DFT results

formula	symmetry	system	observed	method	remark	result
Ag2PdO2 (silver palladium oxide)	Immm	at a pressure of 4 GPa	-	PET-OMat-S (machine-learned potential)	-	minimum optical phonon frequency ω_min at the Γ point (imaginary modes negative) 38.45 cm^-1
NbAs (niobium arsenide)	I41md	-	-	SCAN	doubtful: it includes the strain energy of another functional's geometry	formation energy per atom -0.77 eV per atom
BaPbFeBiO6	F-43m	no spin	-	PBE	doubtful: it includes the strain energy of another functional's geometry	E − E_FM (reference started ferromagnetic) 1298 meV per Fe atom
Zn2STe	P3m1	at 0.5 GPa	-	PBE	-	minimum optical phonon frequency ω_min at the Γ point (imaginary modes negative) 47.14 cm^-1
LiSbO2	P4mm	-1.6% uniaxial strain parallel to [110]	-	rev-vdW-DF2	-	V/N 14.7 Å^3/atom
YPb2PS6	Fm-3m	keeping the ScPb2PS6 lattice	-	PBEsol	-	average distance from each atom to its closest neighbor 2.427 angstrom; average distance from the Y site to its 6 nearest neighbors 2.517 angstrom
Pt3Fe intermetallic	Pm-3m	keeping the Ni3Fe lattice	unstrained Pt3Fe (phase not stated): ordered moment 3.3 μB (for Fe)	LDA (VWN)	-	N(E) within ~0.2 eV of E_F 1.263 states/eV per atom; mean magnitude of the group velocity on the Fermi surface 3.662 10⁵ m/s; electron spin polarization in an energy window around E_F -7.95 %; largest local magnetic moment (spin contribution) 2.072 μ_B
NbCrPb intermetallic	P-62m	-	-	MACE-MPA-0 (machine-learned potential)	doubtful: it relaxed to a cell whose proportions differ from the given one's by over 8%	minimum optical phonon frequency ω_min at the Γ point (imaginary modes negative) -31.50 cm^-1
Fe3Pt2Co3 intermetallic	P-4m2	+1% equibiaxial strain in (001), other strain components zero	-	PBEsol	-	net magnetic moment μ 1.77 Bohr magnetons per atom
InGa2N2Sb	P3m1	-	-	WC	doubtful: it includes the strain energy of another functional's geometry	formation energy per atom -0.34 eV per atom
C	Fmmm	+2% [100] uniaxial strain, lateral dimensions fixed	C (Fmmm): highest zone-centre phonon 1584 cm⁻¹ (nanostructure, Raman)	rev-vdW-DF2	without LO-TO splitting	highest phonon wavenumber at q = 0 (without LO–TO splitting) 1519 cm^-1
39R-SiC	-	biaxially strained by +4.5% in the (0001) plane	unstrained SiC (phase not stated): hole mass 1 m_e (mean value)	GFN1-xTB (tight binding)	-	directionally averaged hole effective mass (harmonic mean) 0.774 m0